Calculated properties

ZrAuCl$_6$ (space group P-1), -3% (010) biaxial strain by rVV10 (remark: without LO-TO splitting) -> highest zone-center phonon 334 cm⁻¹
NaLi$_2$YP$_2$ (space group P-3m1), in the NaLi$_2$AcP$_2$ lattice by DFT-r2SCAN (remark: without LO-TO splitting) -> highest zone-center phonon 366 cm⁻¹
Ti$_2$WNi (space group P4/mmm) by EAM (force field) (remark: without LO-TO splitting) -> highest zone-center phonon 260 cm⁻¹
ZrRhAu$_2$ (space group P4/mmm) by BEEF-vdW (remark: without LO-TO splitting) -> highest zone-center phonon 171 cm⁻¹
CdZn$_2$SSe$_2$ (space group Cm), ε_[100] = +2%, uniaxial by DFT-PBEsol (remark: without LO-TO splitting) -> highest zone-center phonon 292 cm⁻¹
Rb$_2$AuInBr$_4$ (space group P2/m) by DFT-PBEsol (remark: without LO-TO splitting) -> highest zone-center phonon 218 cm⁻¹
ZnHg4Se4Te (space group I-4m2) by Stillinger-Weber (force field) (remark: without LO-TO splitting) -> highest zone-center phonon 299 cm⁻¹
HfS3 (space group P21/m), +3% uniaxial strain along [010] by HSE06+D3 (remark: without LO-TO splitting) -> highest zone-center phonon 555 cm⁻¹; vs observed: unstrained HfS3 (monoclinic P2_1/m, P21/m): highest zone-centre phonon = 524 cm⁻¹ (single crystal, 300 K, Raman)